Relaxed structures from a DFT study of Au on Al's site in AlSb (F-43m)

They can include metastable forms and reference structures, such as a clean host or a free molecule. Learned potentials proposed many of the starting structures, and made any amorphous part.

A periodic cell (Al63AuSb64, charge -2), relaxed in r2SCAN+rVV10:
128
Lattice="-12.3163 0 12.3163 0 12.3163 12.3163 -12.3163 12.3163 0" pbc="T T T"
Al -6.145 3.077 3.07
Sb -4.616 4.631 4.619
Sb -7.7 7.712 4.616
Sb -10.788 10.778 4.591
Sb -13.864 13.853 4.597
Al -9.251 9.258 6.146
Al -12.323 12.314 6.133
Al -15.387 15.39 6.147
Al -9.245 3.076 6.171
Al -6.157 6.173 6.16
Sb -7.697 4.63 7.7
Sb -10.775 7.704 7.693
Sb -4.612 7.709 7.704
Sb -13.859 10.777 7.691
Sb -7.692 10.779 7.696
Sb -16.938 13.864 7.696
Sb -10.783 13.851 7.689
Sb -13.861 16.941 7.697
Al -9.251 6.154 9.249
Al -12.32 9.236 9.236
Al -15.4 12.314 9.233
Al -9.232 12.322 9.234
Al -18.486 15.39 9.247
Al -12.312 15.4 9.233
Al -6.144 9.256 9.253
Al -15.381 18.491 9.252
Sb -10.778 4.596 10.775
Sb -13.854 7.689 10.779
Sb -7.694 7.702 10.773
Sb -16.942 10.776 10.774
Sb -10.772 10.779 10.778
Sb -4.592 10.78 10.787
Sb -20.037 13.853 10.77
Sb -13.859 13.862 10.775
Sb -7.688 13.855 10.782
Sb -16.936 16.942 10.773
Sb -10.777 16.943 10.78
Sb -13.852 20.042 10.782
Al -12.317 6.131 12.316
Al -15.396 9.236 12.312
Al -9.233 9.234 12.324
Al -18.499 12.314 12.31
Al -12.315 12.321 12.318
Al -6.134 12.316 12.322
Al -15.4 15.401 12.321
Al -9.23 15.402 12.315
Al -18.478 18.473 12.324
Al -12.315 18.498 12.318
Al -21.576 15.369 12.356
Al -15.376 21.57 12.372
Sb -20.042 10.778 13.845
Sb -23.107 13.848 13.843
Sb -16.944 13.852 13.85
Sb -20.013 16.934 13.841
Sb -13.85 23.108 13.847
Sb -13.859 4.596 13.854
Sb -16.94 7.704 13.858
Sb -10.779 7.688 13.853
Sb -13.855 10.779 13.861
Sb -7.689 10.778 13.86
Sb -10.771 13.862 13.861
Sb -4.597 13.855 13.862
Sb -13.853 16.943 13.856
Sb -7.695 16.946 13.862
Sb -16.946 20.003 13.853
Sb -10.78 20.044 13.852
Al -15.384 6.155 15.381
Al -12.309 9.234 15.4
Al -18.486 9.259 15.382
Al -15.399 12.323 15.401
Al -9.23 12.316 15.402
Al -21.584 12.357 15.365
Al -24.595 15.369 15.373
Al -18.49 15.39 15.394
Al -12.317 15.402 15.403
Al -21.556 18.454 15.394
Al -15.405 18.474 15.401
Al -9.249 18.495 15.384
Al -18.472 21.541 15.402
Al -12.374 21.572 15.373
Al -15.385 24.576 15.384
Sb -13.859 7.702 16.939
Sb -16.937 10.78 16.941
Sb -10.773 10.779 16.943
Sb -20.018 13.84 16.932
Sb -13.85 13.855 16.945
Sb -7.694 13.868 16.938
Sb -23.109 16.934 16.936
Sb -16.938 16.92 16.931
Sb -10.771 16.946 16.938
Sb -20.02 20 16.93
Sb -13.857 20.003 16.941
Sb -16.949 23.091 16.948
Al -15.38 9.257 18.488
Al -18.478 12.333 18.472
Al -12.31 12.317 18.499
Al -6.159 12.314 18.475
Al -21.556 15.39 18.459
Al -15.399 15.394 18.485
Al -24.626 18.472 18.472
Al -18.477 18.461 18.473
Al -12.326 18.479 18.474
Al -21.548 21.541 18.478
Al -15.402 21.542 18.471
Sb -13.846 10.78 20.041
Sb -16.94 13.845 20.009
Sb -10.77 13.855 20.036
Sb -20.018 16.92 20.011
Sb -13.847 16.942 20.004
Sb -23.098 20.002 20.003
Sb -16.934 20.002 20.015
Sb -20.002 23.091 20
Al -18.464 15.394 21.55
Al -21.548 18.474 21.544
Al -18.479 21.542 21.547
Al -15.375 12.358 21.573
Al -12.36 15.377 21.565
Al -15.396 18.46 21.552
Al -24.578 21.57 21.574
Al -21.566 24.576 21.565
Sb -13.86 13.863 23.088
Sb -16.945 16.943 23.101
Sb -20.008 20.003 23.092
Sb -23.103 23.108 23.099
Au -12.332 12.336 24.618
Al -15.384 15.377 24.587
Al -18.476 18.479 24.624
Al -21.576 21.572 24.575

A periodic cell (Al63AuSb64, charge -1, atomic moments summing to 0.5 μB), relaxed in r2SCAN+rVV10:
128
Lattice="-12.3163 0 12.3163 0 12.3163 12.3163 -12.3163 12.3163 0" pbc="T T T"
Al -3.075 6.149 3.074
Al -6.174 9.241 3.076
Sb -4.613 4.605 4.617
Sb -7.698 7.683 4.618
Sb -10.766 10.778 4.605
Sb -13.849 13.856 4.602
Al -9.234 9.238 6.149
Al -12.31 12.318 6.14
Al -6.158 6.141 6.158
Al -12.311 6.169 6.159
Al -0.002 6.16 6.157
Al -3.077 9.239 6.171
Al -15.394 9.255 6.151
Al -15.392 15.374 6.155
Sb -7.703 4.606 7.706
Sb -10.766 7.701 7.703
Sb -4.616 7.681 7.697
Sb -13.85 10.79 7.697
Sb -7.688 10.77 7.692
Sb -16.942 13.854 7.71
Sb -10.769 13.856 7.686
Sb -13.855 16.923 7.69
Al -9.242 6.147 9.248
Al -15.399 6.176 9.234
Al -18.483 9.25 9.236
Al -12.312 9.246 9.237
Al -6.144 9.236 9.236
Al -15.394 12.32 9.246
Al -9.225 12.321 9.228
Al -12.306 15.394 9.232
Al -15.393 18.456 9.239
Al -18.497 15.374 9.256
Sb -10.785 4.604 10.783
Sb -13.855 7.71 10.78
Sb -7.69 7.696 10.771
Sb -16.942 10.785 10.786
Sb -10.767 10.786 10.775
Sb -4.599 10.778 10.765
Sb -20.05 13.842 10.791
Sb -13.849 13.863 10.784
Sb -7.682 13.855 10.77
Sb -16.942 16.922 10.779
Sb -10.767 16.934 10.773
Sb -13.85 20.001 10.766
Au -12.292 0.034 12.292
Al -18.474 6.167 12.315
Al -12.32 6.155 12.317
Al -15.401 9.244 12.323
Al -9.228 9.24 12.314
Al -18.498 12.314 12.326
Al -12.31 12.32 12.324
Al -6.136 12.316 12.309
Al -15.4 15.393 12.328
Al -9.226 15.394 12.31
Al -18.468 18.478 12.318
Al -12.314 18.469 12.317
Al -15.364 21.566 12.309
Al -21.579 15.383 12.351
Sb -4.596 13.856 13.844
Sb -16.923 20.027 13.845
Sb -13.828 23.094 13.833
Sb -13.856 4.61 13.853
Sb -16.937 7.7 13.867
Sb -10.78 7.708 13.852
Sb -20.042 10.773 13.858
Sb -13.86 10.786 13.864
Sb -7.689 10.786 13.85
Sb -23.116 13.87 13.884
Sb -16.948 13.854 13.862
Sb -10.768 13.862 13.862
Sb -20.013 16.948 13.857
Sb -13.856 16.933 13.865
Sb -7.686 16.928 13.856
Sb -10.767 20.003 13.855
Al -9.236 6.174 15.397
Al -12.32 9.24 15.402
Al -6.144 9.25 15.392
Al -15.406 12.32 15.406
Al -9.231 12.316 15.403
Al -21.564 12.353 15.385
Al -24.606 15.41 15.4
Al -18.477 15.409 15.398
Al -12.32 15.391 15.406
Al -6.144 15.379 15.387
Al -15.391 18.49 15.394
Al -9.237 18.458 15.395
Al -12.311 21.563 15.372
Al -15.362 24.613 15.363
Sb -13.867 7.696 16.937
Sb -16.942 10.768 16.941
Sb -10.783 10.784 16.942
Sb -20.007 13.864 16.941
Sb -13.861 13.853 16.948
Sb -7.693 13.861 16.941
Sb -10.776 16.926 16.948
Sb -23.09 16.958 16.944
Sb -16.935 16.951 16.932
Sb -20.009 20.032 16.93
Sb -13.848 20.027 16.933
Sb -16.928 23.11 16.928
Al -9.236 9.245 18.48
Al -18.474 12.322 18.473
Al -12.325 12.312 18.496
Al -21.55 15.411 18.471
Al -15.398 15.411 18.474
Al -9.248 15.374 18.494
Al -18.475 18.491 18.473
Al -18.474 24.626 18.477
Sb -13.858 10.771 20.037
Sb -10.788 13.844 20.044
Sb -16.94 13.866 20.004
Sb -20.013 16.948 20.012
Sb -13.858 16.952 20.011
Sb -23.096 20.005 19.999
Sb -16.936 20.034 20.009
Sb -20.021 23.106 20.017
Al -18.47 15.411 21.548
Al -15.384 12.352 21.558
Al -12.35 15.385 21.571
Al -21.551 18.488 21.551
Al -24.604 21.543 21.556
Al -21.594 24.584 21.591
Sb -13.879 13.869 23.107
Sb -16.945 16.96 23.088
Sb -20.005 20.013 23.097
Sb -23.12 23.05 23.112
Al -15.395 15.409 24.599
Al -21.565 21.549 24.605

A periodic cell (Al26AuSb27, charge -1, atomic moments summing to 0.5 μB), relaxed in r2SCAN+rVV10:
54
Lattice="9.2372 0 -9.2372 0 9.2372 -9.2372 9.2372 9.2372 0" pbc="T T T"
Al 15.394 15.391 -18.455
Al 12.305 12.309 -18.435
Sb 16.971 16.881 -16.965
Sb 10.789 10.77 -16.933
Sb 13.841 13.861 -16.93
Al 12.304 9.274 -15.413
Al 9.286 12.304 -15.418
Al 15.379 12.322 -15.383
Al 18.466 15.39 -15.392
Al 15.432 18.462 -15.432
Sb 10.784 7.698 -13.868
Sb 7.713 10.774 -13.877
Sb 13.847 10.765 -13.858
Sb 10.766 13.862 -13.857
Sb 16.924 13.867 -13.849
Sb 13.845 16.951 -13.85
Al 6.148 6.163 -12.311
Al 12.323 6.17 -12.309
Al 9.247 9.236 -12.327
Al 15.406 9.283 -12.305
Al 6.171 12.307 -12.323
Al 12.318 12.324 -12.329
Al 18.438 12.326 -12.308
Al 9.254 15.405 -12.301
Sb 10.786 4.609 -10.781
Sb 7.708 7.699 -10.78
Sb 13.875 7.708 -10.774
Sb 4.621 10.786 -10.764
Sb 10.775 10.787 -10.778
Sb 16.932 10.78 -10.801
Sb 7.692 13.859 -10.78
Sb 13.846 13.866 -10.774
Sb 10.741 16.912 -10.734
Al 15.413 12.316 -9.282
Au 9.205 0.071 -9.218
Al 9.242 6.146 -9.241
Al 3.073 6.17 -9.233
Al 6.167 9.237 -9.234
Al 12.323 9.24 -9.24
Al 9.241 12.332 -9.232
Sb 7.705 4.601 -7.703
Sb 4.623 7.705 -7.692
Sb 10.766 7.707 -7.701
Sb 7.699 10.791 -7.69
Sb 13.879 10.78 -7.712
Sb 10.795 13.851 -7.679
Al 3.104 3.072 -6.15
Al 6.184 6.168 -6.163
Al 12.304 6.161 -6.153
Al 9.237 9.245 -6.143
Sb 4.637 4.632 -4.616
Sb 7.701 7.708 -4.598
Sb 10.774 10.795 -4.605
Al 3.043 0.014 -3.034

A periodic cell (Al26AuSb27, charge +2), relaxed in HSE06 with forces of up to 0.12 eV/Å left:
54
Lattice="9.2372 0 -9.2372 0 9.2372 -9.2372 9.2372 9.2372 0" pbc="T T T"
Sb 13.852 13.854 -16.938
Sb 16.879 16.974 -16.91
Sb 10.876 10.639 -16.825
Al 9.273 6.212 -15.391
Al 9.247 12.268 -15.387
Sb 13.85 10.833 -13.859
Sb 10.774 13.858 -13.852
Sb 16.92 13.856 -13.871
Sb 13.846 16.889 -13.865
Sb 10.79 7.685 -13.806
Sb 7.706 10.771 -13.816
Al 6.17 6.164 -12.303
Al 9.239 9.226 -12.29
Al 12.286 12.323 -12.302
Sb 16.811 10.621 -10.91
Sb 10.747 4.536 -10.759
Sb 7.709 7.676 -10.766
Sb 13.781 7.676 -10.804
Sb 4.656 10.768 -10.769
Sb 10.756 10.787 -10.771
Sb 7.694 13.883 -10.778
Sb 13.845 13.852 -10.789
Sb 10.795 16.974 -10.839
Al 15.369 6.203 -9.29
Al 12.273 9.225 -9.254
Au 9.236 0.121 -9.24
Al 9.229 6.117 -9.245
Al 3.077 6.214 -9.197
Al 6.184 9.225 -9.236
Al 3.079 12.265 -9.236
Al 9.225 12.34 -9.247
Al 15.385 12.263 -9.232
Sb 7.72 4.536 -7.722
Sb 4.668 7.683 -7.686
Sb 10.75 7.676 -7.722
Sb 7.7 10.787 -7.718
Sb 13.795 10.77 -7.716
Sb 10.756 13.885 -7.718
Al 6.167 6.08 -6.19
Al 12.287 6.159 -6.186
Al 9.217 9.225 -6.2
Al 6.17 12.324 -6.188
Al 12.294 12.355 -6.18
Al 6.106 0.105 -6.118
Al 3.171 9.174 -6.067
Sb 7.665 7.677 -4.69
Sb 10.756 10.771 -4.68
Sb 4.611 4.595 -4.625
Al 6.041 9.153 -3.192
Al 3.116 0.104 -3.134
Al 6.162 3.107 -3.073
Al 3.046 6.08 -3.07
Al 9.184 6.2 -3.11
Al 9.232 12.268 -3.097

A periodic cell (Al26AuSb27, charge +1, net moment 1 μB), relaxed in HSE06:
54
Lattice="9.2372 0 -9.2372 0 9.2372 -9.2372 9.2372 9.2372 0" pbc="T T T"
Al 12.317 12.309 -18.446
Sb 10.844 10.725 -16.855
Sb 13.86 13.867 -16.92
Sb 16.927 16.906 -16.937
Al 9.27 12.315 -15.387
Sb 13.856 10.806 -13.854
Sb 16.921 13.865 -13.859
Sb 13.857 16.932 -13.854
Sb 10.794 7.695 -13.828
Sb 7.723 10.785 -13.836
Sb 10.794 13.87 -13.848
Al 6.171 6.179 -12.302
Al 9.247 9.233 -12.302
Al 12.309 12.321 -12.308
Al 18.462 12.31 -12.318
Sb 16.866 10.705 -10.856
Sb 10.767 4.579 -10.761
Sb 7.713 7.698 -10.761
Sb 13.826 7.691 -10.793
Sb 4.635 10.783 -10.751
Sb 10.773 10.784 -10.771
Sb 7.696 13.854 -10.778
Sb 13.855 13.864 -10.788
Sb 10.765 16.905 -10.792
Au 9.248 0.107 -9.227
Al 9.238 6.14 -9.236
Al 3.086 6.181 -9.197
Al 6.172 9.232 -9.227
Al 12.302 9.23 -9.247
Al 9.236 12.324 -9.238
Al 15.4 12.306 -9.244
Sb 7.715 4.58 -7.705
Sb 4.645 7.696 -7.68
Sb 10.764 7.697 -7.709
Sb 7.702 10.784 -7.701
Sb 13.836 10.778 -7.717
Sb 10.775 13.855 -7.698
Al 6.167 0.081 -6.159
Al 3.078 3.091 -6.159
Al 6.166 6.121 -6.17
Al 12.307 6.178 -6.168
Al 9.226 9.23 -6.172
Al 6.164 12.321 -6.165
Al 0.037 6.178 -6.144
Al 3.126 9.227 -6.11
Sb 4.618 4.605 -4.618
Sb 7.68 7.69 -4.649
Sb 10.757 10.78 -4.64
Al 3.074 0.08 -3.072
Al 6.159 3.087 -3.077
Al 3.068 6.122 -3.07
Al 9.202 6.167 -3.1
Al 6.104 9.213 -3.134
Al 6.144 6.172 -0.036

A periodic cell (Al26AuSb27), relaxed in HSE06:
54
Lattice="9.2372 0 -9.2372 0 9.2372 -9.2372 9.2372 9.2372 0" pbc="T T T"
Al 12.317 12.29 -18.439
Sb 10.851 10.739 -16.853
Sb 13.862 13.867 -16.933
Sb 16.925 16.948 -16.934
Al 9.247 6.187 -15.393
Al 9.274 12.292 -15.389
Sb 13.858 10.804 -13.854
Sb 16.935 13.864 -13.858
Sb 13.857 16.933 -13.854
Sb 10.791 7.696 -13.837
Sb 7.709 10.785 -13.841
Sb 10.779 13.867 -13.848
Al 6.165 6.161 -12.308
Al 9.242 9.232 -12.307
Al 6.164 12.324 -12.308
Al 12.312 12.324 -12.311
Sb 16.86 10.72 -10.857
Sb 10.767 4.571 -10.762
Sb 7.707 7.692 -10.766
Sb 13.833 7.689 -10.791
Sb 4.63 10.783 -10.765
Sb 10.773 10.785 -10.772
Sb 7.699 13.878 -10.777
Sb 13.854 13.864 -10.775
Sb 10.773 16.946 -10.791
Al 15.4 12.285 -9.253
Au 9.248 0.137 -9.228
Al 9.237 6.13 -9.236
Al 3.077 6.188 -9.224
Al 15.393 6.182 -9.247
Al 6.166 9.231 -9.232
Al 12.307 9.229 -9.242
Al 9.236 12.332 -9.238
Sb 7.713 4.571 -7.705
Sb 4.637 7.695 -7.683
Sb 10.77 7.689 -7.704
Sb 7.701 10.784 -7.7
Sb 13.84 10.779 -7.704
Sb 10.773 13.879 -7.699
Al 6.157 0.041 -6.151
Al 6.171 6.121 -6.176
Al 12.313 6.159 -6.16
Al 9.232 9.229 -6.167
Al 6.163 12.325 -6.162
Al 12.309 12.328 -6.165
Al 3.122 9.229 -6.115
Sb 4.618 4.614 -4.618
Sb 7.683 7.689 -4.641
Sb 10.77 10.78 -4.635
Al 3.083 0.04 -3.081
Al 3.06 6.121 -3.065
Al 9.229 6.18 -3.086
Al 6.11 9.214 -3.127
Al 9.217 12.288 -3.078

A periodic cell (Al26AuSb27, charge -1, net moment 1 μB), relaxed in HSE06:
54
Lattice="9.2372 0 -9.2372 0 9.2372 -9.2372 9.2372 9.2372 0" pbc="T T T"
Al 12.306 12.314 -18.43
Sb 16.98 16.888 -16.971
Sb 10.793 10.771 -16.919
Sb 13.857 13.871 -16.934
Al 12.309 9.266 -15.406
Al 9.287 12.314 -15.409
Al 15.382 12.322 -15.384
Al 15.444 18.467 -15.439
Sb 10.79 7.691 -13.865
Sb 7.716 10.777 -13.872
Sb 13.858 10.758 -13.859
Sb 10.785 13.867 -13.86
Sb 16.931 13.87 -13.858
Sb 13.858 16.958 -13.858
Al 6.159 6.171 -12.318
Al 9.25 9.232 -12.327
Al 15.409 9.268 -12.308
Al 6.158 12.291 -12.32
Al 12.332 12.319 -12.332
Al 18.434 12.321 -12.309
Al 9.246 15.388 -12.314
Al 12.276 18.471 -12.276
Sb 10.782 4.602 -10.779
Sb 7.71 7.703 -10.772
Sb 13.872 7.693 -10.784
Sb 4.605 10.775 -10.761
Sb 10.79 10.779 -10.785
Sb 16.929 10.774 -10.8
Sb 7.694 13.837 -10.788
Sb 13.858 13.869 -10.784
Sb 10.741 16.887 -10.747
Al 15.413 12.315 -9.287
Au 9.242 0.065 -9.24
Al 9.24 6.139 -9.239
Al 6.155 9.232 -9.228
Al 12.333 9.232 -9.246
Al 9.242 12.313 -9.238
Al 6.173 15.391 -9.233
Al 12.311 15.392 -9.241
Sb 7.701 4.599 -7.699
Sb 4.613 7.692 -7.69
Sb 10.774 7.704 -7.71
Sb 7.694 10.783 -7.688
Sb 13.878 10.778 -7.714
Sb 10.79 13.838 -7.689
Al 6.169 6.153 -6.163
Al 12.319 6.169 -6.16
Al 9.233 9.231 -6.151
Al 12.327 12.292 -6.155
Al 9.238 15.389 -6.163
Sb 4.627 4.606 -4.621
Sb 7.694 7.694 -4.608
Sb 10.764 10.779 -4.605
Al 3.084 6.151 -3.076

A periodic cell (Al26AuSb27, charge -2), relaxed in HSE06:
54
Lattice="9.2372 0 -9.2372 0 9.2372 -9.2372 9.2372 9.2372 0" pbc="T T T"
Al 12.282 12.278 -18.444
Al 15.405 15.402 -18.427
Sb 10.747 10.755 -16.961
Sb 13.839 13.833 -16.959
Sb 16.928 16.941 -16.952
Al 12.274 9.274 -15.436
Al 9.265 12.278 -15.428
Al 15.369 12.307 -15.389
Al 12.312 15.356 -15.398
Al 18.411 15.41 -15.426
Al 15.397 18.413 -15.411
Sb 10.762 7.691 -13.885
Sb 13.841 10.738 -13.87
Sb 7.68 10.77 -13.876
Sb 10.75 13.833 -13.872
Sb 16.935 13.843 -13.866
Sb 13.847 16.911 -13.862
Al 12.304 6.174 -12.313
Al 9.229 9.23 -12.336
Al 15.408 9.271 -12.304
Al 6.16 12.313 -12.312
Al 12.32 12.306 -12.344
Al 18.423 12.292 -12.307
Al 9.281 15.401 -12.306
Al 15.385 15.365 -12.325
Al 12.297 18.411 -12.312
Sb 10.774 4.6 -10.789
Sb 7.689 7.686 -10.786
Sb 13.87 7.695 -10.773
Sb 4.596 10.77 -10.794
Sb 10.772 10.771 -10.786
Sb 16.922 10.77 -10.79
Sb 13.843 13.842 -10.777
Sb 7.694 13.873 -10.777
Sb 10.753 16.94 -10.782
Au 18.449 9.248 -9.26
Al 15.404 12.294 -9.289
Al 12.284 15.411 -9.3
Al 9.232 6.135 -9.243
Al 6.138 9.231 -9.246
Al 12.326 9.236 -9.235
Al 9.234 12.323 -9.239
Sb 7.685 4.6 -7.701
Sb 4.588 7.693 -7.712
Sb 10.776 7.684 -7.7
Sb 7.687 10.77 -7.7
Sb 13.869 10.78 -7.691
Sb 10.772 13.877 -7.703
Al 6.161 6.175 -6.171
Al 12.309 12.321 -6.166
Al 9.241 9.235 -6.148
Sb 4.618 4.631 -4.62
Sb 7.702 7.695 -4.605
Sb 10.784 10.78 -4.606

A periodic cell (Al26AuSb27, charge +2), relaxed in DD-RSH-CAM with forces of up to 0.10 eV/Å left:
54
Lattice="9.2372 0 -9.2372 0 9.2372 -9.2372 9.2372 9.2372 0" pbc="T T T"
Sb 13.852 13.854 -16.939
Sb 16.873 16.971 -16.904
Sb 10.878 10.642 -16.824
Al 9.271 6.213 -15.392
Al 9.251 12.267 -15.389
Sb 13.85 10.835 -13.859
Sb 10.773 13.858 -13.852
Sb 16.921 13.856 -13.871
Sb 13.846 16.886 -13.865
Sb 10.791 7.684 -13.807
Sb 7.705 10.772 -13.817
Al 6.17 6.163 -12.303
Al 9.239 9.226 -12.291
Al 12.285 12.325 -12.301
Sb 16.807 10.628 -10.914
Sb 10.747 4.534 -10.758
Sb 7.709 7.676 -10.766
Sb 13.781 7.675 -10.805
Sb 4.655 10.769 -10.769
Sb 10.755 10.787 -10.77
Sb 7.694 13.884 -10.778
Sb 13.845 13.852 -10.788
Sb 10.802 16.971 -10.844
Al 15.37 6.205 -9.288
Al 12.274 9.225 -9.253
Au 9.234 0.115 -9.242
Al 9.229 6.117 -9.245
Al 3.077 6.216 -9.2
Al 6.183 9.225 -9.237
Al 3.078 12.264 -9.233
Al 9.225 12.342 -9.247
Al 15.386 12.263 -9.234
Sb 7.721 4.535 -7.722
Sb 4.668 7.683 -7.685
Sb 10.749 7.676 -7.722
Sb 7.701 10.786 -7.719
Sb 13.796 10.77 -7.716
Sb 10.756 13.886 -7.717
Al 6.167 6.079 -6.191
Al 12.287 6.158 -6.186
Al 9.218 9.226 -6.198
Al 6.17 12.325 -6.188
Al 12.293 12.355 -6.18
Al 6.104 0.102 -6.117
Al 3.171 9.176 -6.068
Sb 7.665 7.676 -4.69
Sb 10.757 10.772 -4.679
Sb 4.611 4.594 -4.625
Al 6.042 9.154 -3.191
Al 3.117 0.102 -3.135
Al 6.163 3.107 -3.073
Al 3.046 6.08 -3.069
Al 9.187 6.202 -3.108
Al 9.229 12.268 -3.096

A periodic cell (Al26AuSb27, charge +1, net moment 1 μB), relaxed in DD-RSH-CAM:
54
Lattice="9.2372 0 -9.2372 0 9.2372 -9.2372 9.2372 9.2372 0" pbc="T T T"
Al 12.317 12.308 -18.443
Sb 10.843 10.726 -16.856
Sb 13.86 13.867 -16.92
Sb 16.919 16.904 -16.928
Al 9.273 12.314 -15.387
Sb 13.856 10.806 -13.854
Sb 16.921 13.865 -13.858
Sb 13.857 16.931 -13.854
Sb 10.795 7.695 -13.828
Sb 7.723 10.786 -13.837
Sb 10.794 13.87 -13.848
Al 6.171 6.18 -12.302
Al 9.247 9.233 -12.303
Al 12.309 12.322 -12.308
Al 18.459 12.31 -12.317
Sb 16.864 10.71 -10.856
Sb 10.767 4.578 -10.761
Sb 7.713 7.698 -10.761
Sb 13.827 7.69 -10.793
Sb 4.635 10.783 -10.751
Sb 10.773 10.784 -10.771
Sb 7.696 13.855 -10.778
Sb 13.855 13.864 -10.788
Sb 10.775 16.903 -10.799
Au 9.246 0.097 -9.229
Al 9.238 6.139 -9.236
Al 3.086 6.182 -9.2
Al 6.171 9.232 -9.227
Al 12.303 9.231 -9.247
Al 9.236 12.326 -9.238
Al 15.4 12.306 -9.246
Sb 7.715 4.578 -7.704
Sb 4.644 7.695 -7.679
Sb 10.764 7.697 -7.71
Sb 7.702 10.784 -7.702
Sb 13.836 10.779 -7.716
Sb 10.775 13.855 -7.697
Al 6.165 0.08 -6.157
Al 3.078 3.09 -6.159
Al 6.167 6.121 -6.171
Al 12.307 6.178 -6.168
Al 9.226 9.231 -6.171
Al 6.165 12.322 -6.165
Al 0.034 6.179 -6.144
Al 3.124 9.23 -6.112
Sb 4.618 4.605 -4.618
Sb 7.679 7.689 -4.648
Sb 10.757 10.781 -4.64
Al 3.076 0.079 -3.074
Al 6.159 3.087 -3.076
Al 3.067 6.121 -3.069
Al 9.205 6.169 -3.098
Al 6.105 9.216 -3.132
Al 6.145 6.173 -0.034

A periodic cell (Al26AuSb27), relaxed in DD-RSH-CAM:
54
Lattice="9.2372 0 -9.2372 0 9.2372 -9.2372 9.2372 9.2372 0" pbc="T T T"
Al 12.317 12.29 -18.438
Sb 10.851 10.741 -16.853
Sb 13.862 13.867 -16.933
Sb 16.919 16.943 -16.927
Al 9.246 6.187 -15.392
Al 9.276 12.293 -15.389
Sb 13.858 10.805 -13.854
Sb 16.934 13.864 -13.858
Sb 13.857 16.931 -13.854
Sb 10.792 7.696 -13.837
Sb 7.709 10.786 -13.841
Sb 10.779 13.868 -13.848
Al 6.166 6.161 -12.308
Al 9.242 9.232 -12.308
Al 6.164 12.325 -12.308
Al 12.312 12.324 -12.31
Sb 16.858 10.725 -10.859
Sb 10.767 4.57 -10.761
Sb 7.708 7.693 -10.766
Sb 13.833 7.689 -10.791
Sb 4.63 10.784 -10.764
Sb 10.773 10.785 -10.772
Sb 7.698 13.878 -10.777
Sb 13.854 13.863 -10.775
Sb 10.779 16.942 -10.796
Al 15.399 12.286 -9.254
Au 9.246 0.131 -9.229
Al 9.237 6.129 -9.236
Al 3.078 6.188 -9.225
Al 15.393 6.182 -9.247
Al 6.165 9.231 -9.232
Al 12.308 9.229 -9.242
Al 9.236 12.332 -9.238
Sb 7.714 4.57 -7.704
Sb 4.637 7.696 -7.682
Sb 10.769 7.69 -7.705
Sb 7.702 10.784 -7.701
Sb 13.84 10.78 -7.704
Sb 10.773 13.879 -7.699
Al 6.172 6.12 -6.177
Al 12.313 6.159 -6.161
Al 9.232 9.228 -6.166
Al 6.163 12.325 -6.163
Al 12.309 12.329 -6.165
Al 6.156 0.041 -6.15
Al 3.121 9.23 -6.116
Sb 4.618 4.614 -4.618
Sb 7.682 7.689 -4.641
Sb 10.769 10.781 -4.635
Al 3.085 0.04 -3.083
Al 3.06 6.121 -3.065
Al 9.23 6.18 -3.086
Al 6.11 9.216 -3.127
Al 9.217 12.289 -3.078

A periodic cell (Al26AuSb27, charge -1, net moment 1 μB), relaxed in DD-RSH-CAM:
54
Lattice="9.2372 0 -9.2372 0 9.2372 -9.2372 9.2372 9.2372 0" pbc="T T T"
Al 12.306 12.314 -18.43
Sb 16.98 16.888 -16.971
Sb 10.793 10.771 -16.919
Sb 13.857 13.871 -16.934
Al 12.309 9.266 -15.406
Al 9.287 12.314 -15.409
Al 15.382 12.322 -15.384
Al 15.444 18.467 -15.439
Sb 10.79 7.691 -13.865
Sb 7.716 10.777 -13.872
Sb 13.858 10.758 -13.859
Sb 10.785 13.867 -13.86
Sb 16.931 13.87 -13.858
Sb 13.858 16.958 -13.858
Al 6.159 6.171 -12.318
Al 9.25 9.232 -12.327
Al 15.409 9.268 -12.308
Al 6.158 12.291 -12.32
Al 12.332 12.319 -12.332
Al 18.434 12.321 -12.309
Al 9.246 15.388 -12.314
Al 12.276 18.471 -12.276
Sb 10.782 4.602 -10.779
Sb 7.71 7.703 -10.772
Sb 13.872 7.693 -10.784
Sb 4.605 10.775 -10.761
Sb 10.79 10.779 -10.785
Sb 16.929 10.774 -10.8
Sb 7.694 13.837 -10.788
Sb 13.858 13.869 -10.784
Sb 10.741 16.887 -10.747
Al 15.413 12.315 -9.287
Au 9.242 0.065 -9.24
Al 9.24 6.139 -9.239
Al 6.155 9.232 -9.228
Al 12.333 9.232 -9.246
Al 9.242 12.313 -9.238
Al 6.173 15.391 -9.233
Al 12.311 15.392 -9.241
Sb 7.701 4.599 -7.699
Sb 4.613 7.692 -7.69
Sb 10.774 7.704 -7.71
Sb 7.694 10.783 -7.688
Sb 13.878 10.778 -7.714
Sb 10.79 13.838 -7.689
Al 6.169 6.153 -6.163
Al 12.319 6.169 -6.16
Al 9.233 9.231 -6.151
Al 12.327 12.292 -6.155
Al 9.238 15.389 -6.163
Sb 4.627 4.606 -4.621
Sb 7.694 7.694 -4.608
Sb 10.764 10.779 -4.605
Al 3.084 6.151 -3.076
